Calculated properties

With r²SCAN, we obtain for the (0001) surface of Sr4Mg3Zn5P8 (P3m1) an E_surf of 0.68 J m⁻².
Calculations on trigonal Cs2Te (P-3m1) with r²SCAN yield a magnetic moment of 0.00 μB per atom.
With r2SCAN+rVV10, we obtain for BiMg3O5 (P63/mmc) a magnetic moment of 0.00 μB per atom.
Calculations on orthorhombic ZnBi (Pbca) (no spin) with r2SCAN+rVV10 yield a mean atomic volume of 26.4 Å³/atom. Experiment gives ZnBi (P63mc) a volume of 33.44 Å³/atom (diffraction).